Computed values

- BaMoPO6 (space group P312): WC largest local spin magnetic moment μ_spin 0.767 Bohr magnetons
- weberite-type Na2NiCrF7, under biaxial strain of -1.5% in the (001) plane: r²SCAN largest local spin magnetic moment μ_spin 2.879 Bohr magnetons, strain energy 3.045 meV/atom, mean in-plane normal stress in the tension-positive convention -2.272 GPa
- La2Fe2O3S2 (space group I4/mmm): r²SCAN largest local spin magnetic moment μ_spin 3.545 Bohr magnetons; vs observed: ordered moment = 3.3 μB (anti-Sr2MnO2Mn2Sb2 type, tetragonal, for Fe, 1.8 K, neutron powder diffraction)
- radium chromium sulfide (RaCrS2) (space group P4/nmm), FM spin arrangement: HSE largest local spin magnetic moment μ_spin 3.531 Bohr magnetons
- LiFeHfZrO6 (space group R3): r2SCAN+rVV10 largest local spin magnetic moment μ_spin 4.057 Bohr magnetons
- Sr2CuCrO3S (space group Pmmn), AFM ↑↓↑↓: HSE largest local spin magnetic moment μ_spin 2.765 Bohr magnetons, magnetic energy difference ΔE vs. the FM-start calculation -0.922 meV per Cr atom
- lead osmium fluoride (PbOsF6) (space group R-3): HSE largest local spin magnetic moment μ_spin 1.241 Bohr magnetons
- RbMnGeO4 (space group Pna21): PBE+U largest local spin magnetic moment μ_spin 3.870 Bohr magnetons
- CrVO4-type PVO4 (space group Cmcm), parallel spin alignment: HSE largest local spin magnetic moment μ_spin 1.883 Bohr magnetons; vs observed: PVO4 (Cmcm): ordered moment = 0.8 μB (for V, at 2 K, by neutron diffraction, on a powder)
- monoclinic Na2Co2TeO6: HSE largest local spin magnetic moment μ_spin 2.690 Bohr magnetons; vs observed: ordered moment = 1.83 μB (for Co, 1.6 K, neutron powder diffraction)
- barium lanthanum iron sulfide (BaLa2FeS5) (space group I4/mcm), FM spin arrangement: MS-B86bl largest local spin magnetic moment μ_spin 3.299 Bohr magnetons
- strontium cobalt vanadium oxide (SrCo3V4O12) (space group Im-3): GGA-PBEsol largest local spin magnetic moment μ_spin 1.383 Bohr magnetons
- LaCoNb2O7Br (space group P4/mmm), under biaxial strain of -0.75% in the (001) plane: HSEsol largest local spin magnetic moment μ_spin 2.689 Bohr magnetons
- PbMnO2 (space group R-3m): r²SCAN largest local spin magnetic moment μ_spin 4.510 Bohr magnetons
- HoBi2O4I (space group P4/mmm): mBEEF largest local spin magnetic moment μ_spin 3.830 Bohr magnetons
- EuGe2P2 (space group R-3m): HSE largest local spin magnetic moment μ_spin 6.700 Bohr magnetons